Computed values

Formula  Symmetry  System  Method  Remark  net magnetization [Bohr magnetons per atom]  expt.
F6 Mn1 Na1 V1  P4₂nm  biaxial ε∥ = +1%, (001) plane  DFT (PBEsol)  -  0.78  -
Co2 Cu1 Ni1  Imm2  -  DFT (r2SCAN)  -  1.06  -
Co3 Fe1 Te8  R-3  -  PBE+U  -  0.41  -
FeNiB2  Imma  +1.5% biaxial strain in the (001) plane  DFT (PBEsol)  -  0.19  -
Ba1 Mn2 O6 Sr1  P-6m2  +2.4% [1-100] uniaxial strain  DFT (PBE)  not the ground state  0.60  -
Mn2 O6 Ti1 Zr1  R3  -  PBE+U  -  0.00  -
CrTiHfN3  I4mm  +4.5% shear strain between [110] and [001]  DFT (PBE)  -  0.37  -
Ba3 O9 Ru2 Zr1  P-3m1  -  DFT (PBEsol)  -  0.26  -
fcc nickel  -  -  LDA (VWN)  -  0.61  saturation moment per atom 0.6 μB (fcc)
manganese monoselenide (MnSe)  Pmc2₁  -1% [100] uniaxial strain  DFT-LDA  -  0.00  -
Ag3 Mn2 Pd3  I4mm  +0.75% [001] uniaxial strain  DFT (PBE)  -  1.10  -
Fe1 Ni1  Pm-3m  -  revTPSS  -  1.76  Fe1 Ni1 (alloy, Fm-3m): saturation moment per atom 1.64 μB (magnetic induction)
Ca7 Co2 O12 V1  R32  -  PBE+U  -  0.04  -
MnFeCoNi  Pmmm  -  DFT (PBE)  -  2.15  MnFeCoNi (fcc, Fm-3m): saturation moment per atom 0.19 μB (as-cast, not at 0 K)
F2 Te1 V1  P4/mmm  using the TaTeF₂ cell parameters  DFT (PBEsol)  -  0.29  -
C14 Laves phase TiFe₂  -  +3.6% [0001] uniaxial strain  DFT (r2SCAN)  doubtful  1.13  -
Lu2MnIn8  P4/mmm  -  DFT (PBE)  -  0.00  -
Mg1 Mn2 S4  Fd-3m  -  DFT-LDA  -  0.57  -
Co3 Fe1  P4/mmm  biaxial ε∥ = -1%, (100) plane  PW91  -  1.86  -
manganese disulphide (MnS₂)  Pa-3  -0.75% [111] uniaxial strain  DFT (PBEsol)  -  0.33  -
K2NiSe2O6  R-3m  -  DFT (r2SCAN)  -  0.00  -
GdOs2B2  Fddd  -  PBE+U  -  1.40  -
NaMnZn2F7  Imma  -  PBE+U  -  0.00  -
C1 Mn3 Sn1  Pm-3m  -  WC  -  0.59  saturation moment per atom 0.234 μB (cubic antiperovskite, powder, 5 K, SQUID magnetization)
Co4 Li1 Mn3 O12  Im-3  -  PBE+U  -  0.90  -
NiAs-type chromium(II) telluride  -  ferromagnetic configuration  hybrid DFT (HSE06)  -  2.00  CrTe (NiAs type, P63/mmc): saturation moment per atom 1.15 μB
NiZn2Ta2O8  C2/c  -  DFT (r2SCAN)  -  0.15  -
Cu2 O4 Si1  I4₁/amd  -  DFT-LDA  -  0.00  -
Co1 Fe1 Mn1 Pt1  Pmmm  -  DFT (PBEsol)  -  2.18  -
CoZnSnO4  Imma  -  DFT (r2SCAN)  -  0.00  -
Co6 Ge3 La2  P-62m  -  DFT (PBE)  -  0.63  -
Hf1 O4 V1  I-4m2  using the TiVO₄ cell parameters  DFT (PBEsol)  -  0.15  -